crystal & space group & system & measured & method & remark & result \\
\hline
Ca3AlO & Pm-3m & - & - & r2SCAN & - & lowest zone-centre optic mode frequency (negative when imaginary) 149.3 cm-1 \\
tetradymite (Bi$_2$Te$_2$S) & R$\bar{3}$m, #166 & under +3.38% shear between [1$\bar{1}$00] and [0001] & unstrained Bi2Te2S (R-3m): band gap = 0.22 eV (polycrystal, from the Seebeck coefficient against temperature) & rVV10 & doubtful: the gap is so narrow that the bands may be crossed or inverted & computed energy band gap 0.13 eV \\
CaAg2Te2 & P-3m1 & - & - & r²SCANh & - & computed energy band gap 1.97 eV \\
Cs2AuBr & R-3m & - & - & PBEsol & - & CBM effective mass 0.41 m_e \\
As2 Cu2 La1 Sr1 & P$\bar{3}$m1, #164 & - & - & PET-OMat-S (machine-learned potential) & - & atomic volume 22.2 Å³/atom \\
stannite Ag$_2$CdSnS$_4$ & - & with the lattice vectors of Ag$_2$ZnSnS$_4$ & - & PBEsol & - & computed minimum direct energy gap 0.191 eV \\
KLu2FeS6 & R-3 & - & - & r2SCAN & - & volumetric mass density 4.394 g/cm3; average nearest-neighbor distance ⟨d$_{NN}$⟩ 2.482 Å; lattice parameter along the a axis 7.024 Å; c 16.91 Å; average S-site bond length (first coordination sphere) 2.341 Å \\
3R-WS$_2$ & R3m, #160 & under +2.4% shear between [11$\bar{2}$0] and [1$\bar{1}$00] & - & GFN1-xTB (tight binding) & - & E(ε) − E(0) 2.559 meV/atom; shear stress σ$_s$ 2.014 GPa \\
Si2 Ti1 V1 & Pmc2$_1$, #26 & - & - & r2SCAN & - & volumetric mass density 4.649 g/cm3; average nearest-neighbor distance ⟨d$_{NN}$⟩ 2.434 Å; lattice parameter along the a axis 3.626 Å; lattice constant b 4.875 Å; c 6.264 Å; avg. NN distance at the V site (7 neighbors) 2.557 Å \\
Ir1 Lu2 Ni3 & R$\bar{3}$m, #166 & - & - & PBEsol & - & incompressibility 168 GPa \\
Ag1 Cl4 In1 & I$\bar{4}$, #82 & under 1.5 GPa & - & HSE06 & - & computed minimum direct energy gap 3.964 eV \\
Nb1 S2 Se2 Sn1 & P$\bar{6}$m2, #187 & under 0.5 GPa & - & r²SCAN+D3(BJ) & - & near-Fermi-level density of states (DOS, window half-width ≈ 0.2 eV) 0.599 states/eV per atom \\
As2 Ca1 O6 & C2/m, #12 & - & - & optPBE-vdW & - & ΔH$_f$ -1.75 eV atom⁻¹ \\
F1 Lu1 O3 Se1 & P2$_1$/m, #11 & - & - & r2SCAN & without LO-TO splitting & highest phonon wavenumber at q = 0 (without LO–TO splitting) 870 cm-1 \\
Al1 B1 Sb2 & P$\bar{4}$m2, #115 & - & - & r²SCAN+D3(BJ)-ATM & - & computed energy band gap 0.40 eV \\
TiWPtAl3 & Amm2 & -3% uniaxial strain along [010] & - & r2SCAN & - & longest W–X distance (X = first-shell neighbor) 3.042 Å; average lateral strain 1.196 % \\
Y2Ir2Zn & Immm & - & - & r2SCAN & - & EPC constant λ 0.441; mean free path of electrons at 300 K 6.662 nm \\
zinc blende BP & F$\bar{4}$3m, #216 & -3.6% (111) biaxial strain, out-of-plane dimension fixed & unstrained BP (zincblende, F-43m): band gap = 2.1 eV (300 K) & SOGGA & - & computed energy band gap 0.63 eV \\
Mn6 N1 & P$\bar{3}$1m, #162 & biaxial ε$_∥$ = -1.6%, (0001) plane & - & r2SCAN & - & atomic volume 9.6 Å³/atom \\
Al1 Ru1 & P4/mmm, #123 & - & Al1 Ru1 (Pm-3m): volume = 13.39 Å³/atom (diffraction) & BEEF-vdW & - & atomic volume 13.6 Å³/atom \\
Ga7 Hg1 & Fm$\bar{3}$m, #225 & - & - & PET-OMat-S (machine-learned potential) & - & lowest zone-centre optic mode frequency (negative when imaginary) 24.69 cm-1 \\
Au1 Ba1 O2 & C2/m, #12 & - & - & r²SCAN+D4 & - & average electronic part of the relative permittivity 5.453; zero-frequency electronic refractive index (directional average) 2.335 \\
Hf2 W1 & I4/mmm, #139 & - & - & PBEsol & - & near-Fermi-level density of states (DOS, window half-width ≈ 0.2 eV) 1.423 states/eV per atom; average band velocity magnitude at E$_F$ 3.414 10⁵ m/s \\
Zr2Fe2Al & Immm & - & - & r2SCAN & - & atomic volume 16.1 Å³/atom \\
LiZrRhPb & F-43m & - & - & MS2 & doubtful & direction-averaged hole mass m$_h$ (harmonic mean) 0.904 m_e \\
Ge2 Hf1 O4 & P4$_2$/mbc, #135 & - & - & MACE-MPA-0 (machine-learned potential) & - & polycrystalline shear modulus in the Voigt-Reuss-Hill approximation 19.87 GPa; E$_{Hill}$ 52.97 GPa; elastic tensor component C$_{11}$ 54.63 GPa; elastic tensor component C$_{12}$ 45.69 GPa; elastic tensor component C$_{13}$ 37.56 GPa; elastic tensor component C$_{33}$ 159.8 GPa \\
Cl2 Mn1 O2 Sr2 & I4/mmm, #139 & +0.8% uniaxial strain parallel to [001] & - & PBEsol+SOC & - & magnetic moment 0.66 Bohr magnetons per atom \\
Ag3 Br1 Cl3 Na1 & P4/mmm, #123 & - & - & AM05 & - & CBM effective mass 0.26 m_e \\
Ca1 Y4 & I4/m, #87 & - & - & PBEsol & - & lowest zone-centre optic mode frequency (negative when imaginary) 89.69 cm-1; phonon-induced electrical resistivity parallel to the basal plane at 300 K 72.46 μΩ-cm; ρ$_{ph}$(300 K) along c 44.40 μΩ-cm; EPC constant λ 0.515; mean free path of electrons at 300 K 2.389 nm \\
Cd3 Se2 Sn3 Te4 & C2/m, #12 & - & - & LDA & - & ΔH$_f$ -0.29 eV atom⁻¹ \\
B4 Ga1 P4 Sb1 & I$\bar{4}$, #82 & - & - & PBEsol & - & direction-averaged hole mass m$_h$ (harmonic mean) 0.359 m_e; polycrystalline shear modulus in the Voigt-Reuss-Hill approximation 111.4 GPa; E$_{Hill}$ 261.8 GPa; elastic tensor component C$_{11}$ 263.7 GPa; elastic tensor component C$_{12}$ 58.11 GPa \\
Li1 Na1 O4 S1 & I$\bar{4}$, #82 & with the lattice vectors of NaLiSeO$_4$ & - & HSE06 & - & computed energy band gap 6.94 eV \\